Calculated properties

Within r2SCAN, Ba2Cu5Al5 (Amm2) (remark: metallic, and in good metals electrons carry most of the heat) is found to have a ratio of bulk to shear moduli (K/G) of 1.71, a longitudinal sound velocity of 4.88 km/s, a transverse elastic wave velocity vt of 2.80 km/s, an average speed of sound of 3.11 km/s, a Debye temperature of 346 K and a minimum lattice thermal conductivity of 0.82 W/(m·K).
Within r2SCAN, YTh4S5 (I4/m) is found to have a Fermi-level DOS including spin-orbit effects of 0.55 per eV per atom.
Within r²SCAN shifted to the HSE06 gap, Pb3Cu3(PO4)4 (C2/c) is found to have a static refractive index n(0) of 1.81, an ε_inf of 3.29, an index of refraction n for 589 nm light of 1.85, a long-wavelength Δn of 0.067, a double refraction for 589 nm light of 0.077 and an Abbe number (νd) of 30.
Within r2SCAN, LaCrSi (Pnma) is found to have a pressure coefficient of the band gap dE_g/dP of 0.4 meV/GPa, a theoretical dE_g/d ln V of -0.03 eV, a theoretical aV (lowest direct gap) of -0.02 eV, a fractional change in magnetic moment per fractional change in volume of 0.48 and a bulk modulus B of 68.4 GPa.
Rh3Ga (Imm2) was studied in HSE06, where its theoretical bandgap energy equals 0.00 eV.
Within r2SCAN, Y3Ag3Zn2 (P-62m) is found to have an average Y Bader charge of 1.63 e, an average Ag Bader charge of -0.95 e and an average Zn Bader charge of -1.01 e.
Within r²SCAN+rVV10, Ba3SiF (C2/m) (remark: metallic, and in good metals electrons carry most of the heat) is found to have a ratio of bulk to shear moduli (K/G) of 1.78, a longitudinal sound velocity of 2.72 km/s, a transverse elastic wave velocity vt of 1.54 km/s, an average speed of sound of 1.72 km/s, a Debye temperature of 154 K and a minimum lattice thermal conductivity of 0.29 W/(m·K).
Within r²SCAN+U, Co2GeF8 (P-1) is found to have a theoretical bandgap energy of 4.00 eV.
HfCo4Ge6 (I-42m) was studied in r2SCAN, where its incompressibility equals 153 GPa.
Within r²SCAN+rVV10, KCdGeAs2 (P-1) is found to have a ΔHf of -0.39 eV/atom.
Bi2CuInSe5 (Cmc21) was studied in r²SCAN+rVV10, where its electron effective mass along a equals 0.13 m₀, its electron m* (∥ b) equals 0.24 m₀ and its effective mass of electrons along the crystallographic c axis equals 0.31 m₀.
Within r2SCAN, CaGd2O4 (Cmcm) is found to have a magnetization M of 0.00 μB/atom.
SrCu2Al3 (P6/mmm) was studied in r2SCAN, where its volume per atom equals 17.9 Å³/atom.
Within r2SCAN, BaPuF6 (Fm-3m) is found to have a net magnetization of 0.22 T.
Within r2SCAN, Hf3Ti7Ga3Sb3 (P-62m) is found to have a dNN(Ti–Ti) of 2.56 Å, a minimum titanium–gallium bond distance d_min of 2.70 Å, a minimum titanium–antimony bond distance d_min of 2.79 Å and a minimum hafnium–antimony bond distance d_min of 2.81 Å.
WMn3Pd12 (P4/mmm) was studied in r2SCAN, where its net magnetization equals 0.70 T and its degree of spin polarisation at the Fermi energy equals -25 %.
BaIr2Al2 (P4/nmm) was studied in r2SCAN, where its volume per atom equals 20.1 Å³/atom.
Within r2SCAN, LuRhGe (Pnma) is found to have a minimum rhodium–germanium bond distance d_min of 2.51 Å and a minimum lutetium–germanium bond distance d_min of 2.93 Å.
ScNiPt2 (P4/mmm) was studied in r2SCAN, where its EFG tensor eigenvalue Vzz for Sc equals -1.19 ×10²¹ V/m², its Sc-site field-gradient asymmetry parameter equals 0.00, its Sc NQCC (absolute value) equals 6.35 MHz, its highest nuclear quadrupole resonance frequency of scandium equals 1.36 MHz, its EFG tensor eigenvalue Vzz for Ni equals 1.89 ×10²¹ V/m² and its Ni-site field-gradient asymmetry parameter equals 0.00.
SrSnSe2 (P21/c) was studied in r²SCAN+rVV10, where its ΔE(VB1–VB2) equals 0.18 eV.
Within r²SCAN+U+rVV10 shifted to the HSE06 gap, K2PbMnCl6 (C2/m) is found to have a lowest photon energy with direct absorption coefficient α_dir ≥ 1 μm⁻¹ of 4.58 eV, a theoretical energy difference ΔE (absorption onset minus band gap) of 0.14 eV, a lowest photon energy with direct absorption coefficient α_dir ≥ 10 μm⁻¹ of 4.89 eV, a linear absorption coefficient (direct transitions, 589 nm) of 0.00 per μm and an ideal solar conversion efficiency of a 0.5 micron thick PV cell without phonon-assisted absorption of 0.0 %.
Within r²SCAN+rVV10, HgZnTe2 (P-4m2) is found to have a pressure coefficient of the band gap dE_g/dP of 72.6 meV/GPa, a theoretical dE_g/d ln V of -3.46 eV, a theoretical aV (lowest direct gap) of -3.46 eV and a bulk modulus B of 47.7 GPa.
C3H9ClN2O2 (P21) was studied in r²SCAN+rVV10, where its volume per atom equals 9.0 Å³/atom. Experiment gives it a volume of 9.47 Å³/atom (293 K, diffraction).
BYNO (Pn-3) was studied in r2SCAN, where its 2p orbital population per O atom (occupied states) equals 5.1 and its band center ε_2p − E_VBM of occupied O states equals -1.66 eV.
Within r2SCAN, Hf3Cu2Au (P4mm) is found to have an average Bader volume per Hf atom of 16.5 Å³, an average Bader volume per Cu atom of 16.9 Å³ and an average Bader volume per Au atom of 21.5 Å³.
Within r²SCAN+rVV10, Tl3La2MnS6 (C2/m) is found to have a magnetization M of 0.00 μB/atom.
Ce3PuN6 (P-1) was studied in r2SCAN, where its hole mass mh at 2° off the b-axis equals 2.9 m₀, its m*h (6° off [101]) equals 17 m₀ and its m*h (4° off [10−1]) equals 31 m₀.
Within r2SCAN, Au6Zn (R-3m) is found to have an intraband plasma frequency of 8.67 eV, a Fermi velocity vF (rms) of 13.4 ×10⁵ m/s, a bulk resistivity × electron mean free path of 8.91 ×10⁻¹⁶ Ω m², a minimum plasma frequency of 8.34 eV, a maximum Drude plasma frequency of 8.83 eV and a ρλ along the most favorable axis of 8.61 ×10⁻¹⁶ Ω m².
Within r²SCAN+rVV10, AgSbTe2 (R-3m) is found to have a stiffness matrix element C11 of 87.9 GPa, a stiffness matrix element C12 of 40.5 GPa, a stiffness matrix element C13 of 46.7 GPa, a stiffness matrix element C33 of 73.5 GPa, a stiffness matrix element C44 of 25.4 GPa and a stiffness matrix element C14 of 8.7 GPa.
calcium indate (Cmcm) was studied in GW (G0W0 from r²SCAN), where its theoretical bandgap energy equals 3.61 eV. In experiments on CaIn2O4 (orthorhombic, Pnma), the band gap is 3.88 eV (powder, diffuse reflectance).
C9H10HoN3O9 (P-1) was studied in r²SCAN+rVV10 shifted to the HSE06 gap, where its refractive index at 589 nm for light polarized at 45° to a equals 1.55, its index of refraction at 589 nm for light polarized 16° from the c-axis equals 1.84 and its n(589 nm) at 56° from the b axis equals 1.95.
Within r2SCAN, Y4RuGa12 (Im-3m) is found to have a wavelength of the dip in R(λ) of 410 nm and a reflectance at the dip minimum of 51 %.